silver aluminum oxide (AgAlO2) (space group R-3m)
functional: PET-OMAD-S (machine-learned potential)
average volume per atom: 10.4 A^3/atom
expt.: AgAlO2 (P63/mmc): volume = 11.09 Å³/atom (diffraction)

rhombohedral FeF3 (space group R-3c)
functional: DFT (PBE)
remark: not the ground state
mass density: 3.457 g/cc
average nearest-neighbour interatomic distance: 1.963 Å
cell parameter a: 5.258 Å
cell parameter along the c axis: 13.58 Å
mean Fe-site bond distance (CN = 6): 1.963 Å
expt.: density = 3.52 g/cm³ (293 K), a = 5.194, c = 13.335 Å (diffraction)